{"formula": "rhombohedral gadolinium iron borate", "sg": "#155", "xc": "PBE0", "polycrystalline shear modulus G [GPa]": 61.2, "polycrystalline Young's modulus E [GPa]": 165, "Poisson's ratio (polycrystalline average)": 0.349, "C11 [GPa]": 342, "C12 [GPa]": 190, "C13 [GPa]": 110}
{"formula": "zinc blende indium phosphide", "sg": "#216", "xc": "vdW-DF3-opt2", "polycrystalline shear modulus G [GPa]": 30.7, "polycrystalline Young's modulus E [GPa]": 79.1, "Poisson's ratio (polycrystalline average)": 0.290, "C11 [GPa]": 89.1, "C12 [GPa]": 49.5, "C13 [GPa]": 49.5, "experiment": "shear modulus = 34 GPa, Young's modulus = 86 GPa, Poisson's ratio = 0.36, C11 = 102.2 GPa (zinc blende, 300 K), C12 = 57.6 GPa (cubic ZnS structure)"}
{"formula": "antifluorite beryllium carbide", "xc": "rVV10", "polycrystalline shear modulus G [GPa]": 226, "polycrystalline Young's modulus E [GPa]": 492, "Poisson's ratio (polycrystalline average)": 0.0887, "C11 [GPa]": 566, "C12 [GPa]": 16.0, "C13 [GPa]": 16.0, "experiment": "Young's modulus = 350 GPa (cubic, 293 K), Poisson's ratio = 0.1 (ceramic, 298 K, hot pressed, 92% dense, 90-96% pure)"}
{"formula": "mullite-type Ga₄Bi₂O₉", "xc": "r²SCANh", "polycrystalline shear modulus G [GPa]": 59.7, "polycrystalline Young's modulus E [GPa]": 151, "Poisson's ratio (polycrystalline average)": 0.266, "C11 [GPa]": 151, "C12 [GPa]": 79.7, "C13 [GPa]": 62.4}
{"formula": "sillenite bismuth silicon oxide", "xc": "MS2", "polycrystalline shear modulus G [GPa]": 33.4, "polycrystalline Young's modulus E [GPa]": 85.2, "Poisson's ratio (polycrystalline average)": 0.277, "C11 [GPa]": 129, "C12 [GPa]": 31.1, "C13 [GPa]": 31.1, "experiment": "shear modulus = 33 GPa, Young's modulus = 84 GPa, Poisson's ratio = 0.28, C11 = 128 GPa (cubic, single crystal), C12 = 29.7 GPa (cubic, single crystal, 298 K)"}
{"formula": "cubic strontium", "sg": "#225", "xc": "BEEF-vdW", "polycrystalline shear modulus G [GPa]": 5.88, "polycrystalline Young's modulus E [GPa]": 14.8, "Poisson's ratio (polycrystalline average)": 0.255, "C11 [GPa]": 12.9, "C12 [GPa]": 8.6, "C13 [GPa]": 8.6, "experiment": "shear modulus = 6.03 GPa, Young's modulus = 15.69 GPa (polycrystal, 298 K), Poisson's ratio = 0.28 (α (A1), 298 K), C11 = 17 GPa (from measured phonon spectra), C12 = 12.04 GPa (from measured phonon spectra)"}
{"formula": "cubic strontium germanate", "sg": "#221", "xc": "PBE+D3", "polycrystalline shear modulus G [GPa]": 124, "polycrystalline Young's modulus E [GPa]": 298, "Poisson's ratio (polycrystalline average)": 0.207, "C11 [GPa]": 300, "C12 [GPa]": 105, "C13 [GPa]": 105}
{"formula": "GdB6", "sg": "Pm-3m", "xc": "revPBE+D3", "polycrystalline shear modulus G [GPa]": 102, "polycrystalline Young's modulus E [GPa]": 257, "Poisson's ratio (polycrystalline average)": 0.257, "C11 [GPa]": 489, "C12 [GPa]": 19.2, "C13 [GPa]": 19.2, "experiment": "Young's modulus = 209 GPa (polycrystal, 96.7% dense), C11 = 467 GPa (single crystal, 200 K, ultrasonic), C12 = 51 GPa (single crystal, 200 K, ultrasonic)"}
{"formula": "cubic Bi₁₂GeO₂₀", "sg": "#197", "xc": "PBEsol", "polycrystalline shear modulus G [GPa]": 33.8, "polycrystalline Young's modulus E [GPa]": 85.6, "Poisson's ratio (polycrystalline average)": 0.265, "C11 [GPa]": 124, "C12 [GPa]": 28.7, "C13 [GPa]": 28.7, "experiment": "shear modulus = 32 GPa, Young's modulus = 82 GPa, Poisson's ratio = 0.28, C11 = 128 GPa (single crystal, constant electric field), C12 = 30.5 GPa (single crystal, 300 K)"}
{"formula": "cubic iron monoaluminide", "sg": "#221", "xc": "PBEsol", "polycrystalline shear modulus G [GPa]": 109, "polycrystalline Young's modulus E [GPa]": 275, "Poisson's ratio (polycrystalline average)": 0.260, "C11 [GPa]": 279, "C12 [GPa]": 147, "C13 [GPa]": 147, "experiment": "Young's modulus = 261 GPa (B2)"}
{"formula": "β-iron monoboride", "xc": "r2SCAN", "polycrystalline shear modulus G [GPa]": 166, "polycrystalline Young's modulus E [GPa]": 403, "Poisson's ratio (polycrystalline average)": 0.217, "C11 [GPa]": 362, "C33 [GPa]": 460, "C66 [GPa]": 195, "experiment": "Young's modulus = 350 GPa, Poisson's ratio = 0.15"}
{"formula": "PbBi2S4", "sg": "Pnma", "xc": "HSE06+D3", "polycrystalline shear modulus G [GPa]": 32.4, "polycrystalline Young's modulus E [GPa]": 82.4, "Poisson's ratio (polycrystalline average)": 0.271, "C11 [GPa]": 92.1, "C12 [GPa]": 38.6, "C13 [GPa]": 34.3}
{"formula": "zinc blende indium arsenide", "sg": "#216", "xc": "revPBE+D3", "polycrystalline shear modulus G [GPa]": 25.2, "polycrystalline Young's modulus E [GPa]": 65.6, "Poisson's ratio (polycrystalline average)": 0.302, "C11 [GPa]": 76.2, "C12 [GPa]": 44.7, "C13 [GPa]": 44.7, "experiment": "shear modulus = 30.5 GPa (isotropic average), Young's modulus = 74 GPa, Poisson's ratio = 0.3, C11 = 83.3 GPa (cubic ZnS structure), C12 = 45.4 GPa (zincblende)"}
{"formula": "zinc blende gallium antimonide", "sg": "#216", "xc": "optB88-vdW", "polycrystalline shear modulus G [GPa]": 28.4, "polycrystalline Young's modulus E [GPa]": 70.4, "Poisson's ratio (polycrystalline average)": 0.239, "C11 [GPa]": 71.4, "C12 [GPa]": 31.8, "C13 [GPa]": 31.8, "experiment": "shear modulus = 34.2 GPa (isotropic average of measured elastic constants), Young's modulus = 88 GPa (zincblende, isotropic polycrystal average), Poisson's ratio = 0.3 (sphalerite), C11 = 88.4 GPa (at 298 K, from ultrasonic wave velocities), C12 = 40.23 GPa (single crystal, 300 K)"}
{"formula": "cubic Laves phase lanthanum dialuminide", "xc": "r²SCAN+rVV10", "polycrystalline shear modulus G [GPa]": 49.2, "polycrystalline Young's modulus E [GPa]": 120, "Poisson's ratio (polycrystalline average)": 0.220, "C11 [GPa]": 150, "C12 [GPa]": 32.3, "C13 [GPa]": 32.3, "experiment": "C11 = 144 GPa"}
{"formula": "cubic cobalt disulfide", "sg": "#205", "xc": "r²SCAN+rVV10", "polycrystalline shear modulus G [GPa]": 70.8, "polycrystalline Young's modulus E [GPa]": 178, "Poisson's ratio (polycrystalline average)": 0.258, "C11 [GPa]": 202, "C12 [GPa]": 83.1, "C13 [GPa]": 83.1}
{"formula": "dwornikite (NiSO₄·H₂O)", "xc": "PBE", "polycrystalline shear modulus G [GPa]": 33.0, "polycrystalline Young's modulus E [GPa]": 83.9, "Poisson's ratio (polycrystalline average)": 0.269, "C11 [GPa]": 146, "C12 [GPa]": 61.7, "C13 [GPa]": 34.5}
{"formula": "AlB2-type titanium diboride", "sg": "#191", "xc": "optB86b-vdW", "polycrystalline shear modulus G [GPa]": 258, "polycrystalline Young's modulus E [GPa]": 579, "Poisson's ratio (polycrystalline average)": 0.124, "C11 [GPa]": 651, "C12 [GPa]": 69.7, "C13 [GPa]": 109, "experiment": "shear modulus = 241 GPa (ceramic, ultrasonic velocity), Young's modulus = 529 GPa (ceramic), Poisson's ratio = 0.11 (298 K), C11 = 690 GPa (single crystal), C12 = 48 GPa (single crystal, dynamic resonance), C13 = 101 GPa (hexagonal)"}
{"formula": "AlB2-type hafnium diboride", "sg": "#191", "xc": "BEEF-vdW", "polycrystalline shear modulus G [GPa]": 245, "polycrystalline Young's modulus E [GPa]": 557, "Poisson's ratio (polycrystalline average)": 0.138, "C11 [GPa]": 602, "C12 [GPa]": 68.1, "C13 [GPa]": 130, "experiment": "shear modulus = 223 GPa (ceramic), Young's modulus = 500 GPa (AlB2 type), Poisson's ratio = 0.12 (298 K)"}
{"formula": "TiFe", "sg": "Pm-3m", "xc": "r²SCAN+rVV10", "polycrystalline shear modulus G [GPa]": 119, "polycrystalline Young's modulus E [GPa]": 302, "Poisson's ratio (polycrystalline average)": 0.262, "C11 [GPa]": 434, "C12 [GPa]": 99.8, "C13 [GPa]": 99.8, "experiment": "C11 = 310 GPa (B2 (CsCl type), ultrasonic resonance and velocity), C12 = 86 GPa (B2 (CsCl type), ultrasonic resonance and velocity)"}
{"formula": "marcasite-type FeSe2", "sg": "Pnnm", "xc": "PBE+D3", "polycrystalline shear modulus G [GPa]": 100, "polycrystalline Young's modulus E [GPa]": 240, "Poisson's ratio (polycrystalline average)": 0.195, "C11 [GPa]": 235, "C12 [GPa]": 49.4, "C13 [GPa]": 94.4}
{"formula": "zircon dysprosium vanadate", "xc": "rVV10", "polycrystalline shear modulus G [GPa]": 50.2, "polycrystalline Young's modulus E [GPa]": 134, "Poisson's ratio (polycrystalline average)": 0.336, "C11 [GPa]": 251, "C12 [GPa]": 48.5, "C13 [GPa]": 84.8, "experiment": "C11 = 242 GPa, C12 = 50 GPa (tetragonal I4_1/amd, 298 K, Brillouin scattering)"}
{"formula": "bcc sodium", "xc": "PBEsol", "polycrystalline shear modulus G [GPa]": 2.89, "polycrystalline Young's modulus E [GPa]": 7.73, "Poisson's ratio (polycrystalline average)": 0.338, "C11 [GPa]": 9.0, "C12 [GPa]": 7.4, "C13 [GPa]": 7.4, "experiment": "shear modulus = 2.53 GPa, Young's modulus = 6.8 GPa (bcc), Poisson's ratio = 0.315 (bcc, 90 K), C11 = 7 GPa (single crystal, 300 K), C12 = 6.25 GPa (single crystal, 298 K)"}
{"formula": "rhombohedral dicalcium nitride", "sg": "#166", "xc": "HSEsol", "polycrystalline shear modulus G [GPa]": 16.3, "polycrystalline Young's modulus E [GPa]": 42.7, "Poisson's ratio (polycrystalline average)": 0.311, "C11 [GPa]": 112, "C12 [GPa]": 30.4, "C13 [GPa]": 5.1}
{"formula": "hübnerite (manganese tungstate)", "xc": "PBE0", "polycrystalline shear modulus G [GPa]": 49.6, "polycrystalline Young's modulus E [GPa]": 133, "Poisson's ratio (polycrystalline average)": 0.336, "C11 [GPa]": 207, "C12 [GPa]": 89.7, "C13 [GPa]": 108}
{"formula": "rhombohedral bismuth telluride", "sg": "#166", "xc": "HSE06+D3", "polycrystalline shear modulus G [GPa]": 26.3, "polycrystalline Young's modulus E [GPa]": 65.3, "Poisson's ratio (polycrystalline average)": 0.242, "C11 [GPa]": 85.2, "C12 [GPa]": 20.8, "C13 [GPa]": 29.4, "experiment": "shear modulus = 18 GPa (polycrystal, 300 K, resonant ultrasound), Young's modulus = 47 GPa (polycrystal, 300 K, resonant ultrasound), C11 = 68.47 GPa (single crystal, 300 K), C12 = 21.77 GPa (single crystal, 300 K), C13 = 27.04 GPa (single crystal, 300 K, sound velocity)"}
{"formula": "orthorhombic calcium stannate", "xc": "B3LYP", "polycrystalline shear modulus G [GPa]": 86.0, "polycrystalline Young's modulus E [GPa]": 218, "Poisson's ratio (polycrystalline average)": 0.268, "C11 [GPa]": 290, "C12 [GPa]": 96.3, "C13 [GPa]": 108, "experiment": "shear modulus = 88 GPa (powder, ultrasonic interferometry)"}
{"formula": "AlB2-type scandium diboride", "xc": "RPBE", "polycrystalline shear modulus G [GPa]": 188, "polycrystalline Young's modulus E [GPa]": 419, "Poisson's ratio (polycrystalline average)": 0.117, "C11 [GPa]": 479, "C12 [GPa]": 46.0, "C13 [GPa]": 61.0, "experiment": "Young's modulus = 480 GPa (experiment quoted from Levchenko et al.)"}
{"formula": "paraelectric cesium dihydrogen phosphate", "xc": "PBEsol", "polycrystalline shear modulus G [GPa]": 10.4, "polycrystalline Young's modulus E [GPa]": 27.2, "Poisson's ratio (polycrystalline average)": 0.312, "C11 [GPa]": 105, "C12 [GPa]": 10.2, "C13 [GPa]": 11.4}
{"formula": "fcc nickel", "xc": "PBE", "polycrystalline shear modulus G [GPa]": 96.1, "polycrystalline Young's modulus E [GPa]": 248, "Poisson's ratio (polycrystalline average)": 0.292, "C11 [GPa]": 280, "C12 [GPa]": 159, "C13 [GPa]": 159, "experiment": "shear modulus = 80 GPa, Young's modulus = 210 GPa (fcc), Poisson's ratio = 0.32 (fcc, polycrystal, derived from measured elastic moduli), C11 = 248.1 GPa (fcc, 298 K), C12 = 152 GPa (single crystal, 293 K, adiabatic)"}
{"formula": "cubic terbium nitride", "sg": "#225", "xc": "r²SCAN0", "polycrystalline shear modulus G [GPa]": 135, "polycrystalline Young's modulus E [GPa]": 323, "Poisson's ratio (polycrystalline average)": 0.198, "C11 [GPa]": 360, "C12 [GPa]": 87.2, "C13 [GPa]": 87.2}
{"formula": "β-brass (ZnCu)", "xc": "rVV10", "polycrystalline shear modulus G [GPa]": 31.5, "polycrystalline Young's modulus E [GPa]": 86.6, "Poisson's ratio (polycrystalline average)": 0.373, "C11 [GPa]": 121, "C12 [GPa]": 110, "C13 [GPa]": 110, "experiment": "shear modulus = 36.9 GPa (298 K, Hill average of single-crystal elastic constants, ultrasonic), Poisson's ratio = 0.356 (298 K, adiabatic, Hill average of single-crystal elastic constants, ultrasonic), C11 = 129 GPa (298 K, adiabatic), C12 = 109.7 GPa (experiment); ZnCu (bcc): Young's modulus = 98.067 GPa (polycrystal)"}